Simulation summary

- S2Zr [No. 227]: GGA-PBEsol highest zone-centre vibration of the computed cell 327.5 cm⁻¹
- B7Bi3P2Sb2 [No. 160], P = 5 GPa: r2SCAN meta-GGA lattice constant a 3.596 Å, lattice constant c 61.90 Å, density 7.242 g/cm³, mean distance to the nearest neighbour 2.130 Å, shortest distance from Bi to its first shell of neighbours 2.251 Å, longest distance from Bi to its first shell of neighbours 2.356 Å
- Ba4BiOP [No. 107]: GGA-PBEsol elastic constant C13 22.12 GPa, elastic constant C33 66.39 GPa, elastic constant C44 14.60 GPa, Poisson's ratio (Hill average) 0.297, longitudinal speed of sound in a polycrystal 3.273 km/s, transverse speed of sound in a polycrystal 1.758 km/s
- BiIn [No. 129], ε_biax = +2.4% in the (001) plane: r2SCAN-L volume 31.9 Å³ per atom [measured: unstrained BiIn (P4/nmm): volume 29.88 Å³/atom (diffraction)]
- BaO6PbS [No. 149]: HSE06 hybrid DFT (remark: without LO-TO splitting) top optical phonon 744 cm⁻¹
- MgPd2Pt [No. 123]: GGA-PBEsol density of states within about 0.2 eV of the Fermi level 0.998 states/eV per atom, mean Fermi velocity 3.729 10⁵ m/s, shear modulus (Hill average) 60.53 GPa, Young's modulus (Hill average) 162.4 GPa, elastic constant C11 216.7 GPa, elastic constant C12 138.3 GPa
- F6SnZn [No. 148]: GGA-PBEsol (remark: without LO-TO splitting) top optical phonon 596 cm⁻¹
- Al2BP3 [No. 156], ε_biax = -1.5% in the (0001) plane: GGA-PBEsol volume 17.0 Å³ per atom